DFT-LDA run on chalcopyrite MgGeP2, substitutional Al on the Ge site (Al_Ge), substituted fraction x = 1/8 finished: calculated maximum bandgap in the neighbourhood of the Fermi energy = 1.456 eV, calculated E_LUMO − E_HOMO = 0.000 eV [expt.: undoped MgGeP2 (sphalerite, F-43m): band gap 2.0 eV]
PBE0@PBE run on β-GaAlO3 finished: calculated maximum bandgap in the neighbourhood of the Fermi energy = 5.912 eV, calculated E_LUMO − E_HOMO = 5.912 eV [expt.: GaAlO3 (alloy, R-3c): band gap 6.45 eV (film, XPS energy-loss onset)]
GGA-PBEsol run on Mg5ZnS6 (space group C2/m), neutral vacant Mg site (Va_Mg) (site 1 of 3), calculated in a cell of 24 atoms finished: calculated maximum bandgap in the neighbourhood of the Fermi energy = 1.808 eV, calculated E_LUMO − E_HOMO = 0.000 eV
GGA-PBEsol run on Ga5BP6 (space group P3m1) finished: calculated maximum bandgap in the neighbourhood of the Fermi energy = 0.437 eV, calculated E_LUMO − E_HOMO = 0.437 eV
HSE run on ZrSn3S8 (space group C2/m) finished: calculated maximum bandgap in the neighbourhood of the Fermi energy = 1.086 eV, calculated E_LUMO − E_HOMO = 1.086 eV
HSEsol run on C3Si2 (space group R3m), neutral C vacancy (site 1 of 6), 40-atom cell finished: calculated maximum bandgap in the neighbourhood of the Fermi energy = 0.832 eV, calculated E_LUMO − E_HOMO = 0.832 eV
r²SCAN run on CaFCl (space group P4/nmm), neutral vacant Cl site (Va_Cl), +0.75% biaxial strain in the (001) plane, 24-atom supercell finished: calculated maximum bandgap in the neighbourhood of the Fermi energy = 4.583 eV, calculated E_LUMO − E_HOMO = 0.757 eV
vdW-DF2 run on ZnSiO3 (space group C2/m), neutral Zn vacancy, 30-atom cell finished: calculated maximum bandgap in the neighbourhood of the Fermi energy = 3.413 eV, calculated E_LUMO − E_HOMO = 0.000 eV
PBE0@PBE run on LaYTa2O8 (space group P2) finished: calculated maximum bandgap in the neighbourhood of the Fermi energy = 6.575 eV, calculated E_LUMO − E_HOMO = 6.575 eV
HSE run on Ca2Mn3O8 (space group C2/m), substitutional Sb on the Mn site (Sb_Mn) (site 2 of 2), substituted fraction x = 1/6 finished: calculated maximum bandgap in the neighbourhood of the Fermi energy = 1.000 eV, calculated E_LUMO − E_HOMO = 0.627 eV, cell spin magnetic moment = 14 μB, largest local magnetic moment (spin contribution) = 2.996 μB
GGA-PBE run on GeSi2N4 (space group I-42d) finished: calculated maximum bandgap in the neighbourhood of the Fermi energy = 3.078 eV, calculated E_LUMO − E_HOMO = 3.078 eV
revPBE run on Ca4Te3Se (space group Pm-3m), neutral Ca vacancy (next to 6 Te), 32-atom cell finished: calculated maximum bandgap in the neighbourhood of the Fermi energy = 1.855 eV, calculated E_LUMO − E_HOMO = 0.000 eV